Computed values

cubic antiperovskite MgCNi₃, (001) in-plane biaxial strain of -1% by MACE-MPA-0 (machine-learned potential) → average volume per atom 10.9 Å³/atom
cubic ZnSe by PBE → average volume per atom 23.6 Å³/atom; vs experiment: volume = 22.76 Å³/atom (diffraction)
Ti₂HfB₆ (R3̄m) by PET-OMAD-S (machine-learned potential) → average volume per atom 8.9 Å³/atom
BiAgCs₂Cl₆ double perovskite, at p = 4 GPa by SevenNet-l3i5 (machine-learned potential) → average volume per atom 29.1 Å³/atom; vs experiment: BiAgCs2Cl6 (Fm-3m) at ambient pressure: volume = 31.43 Å³/atom (293 K, diffraction)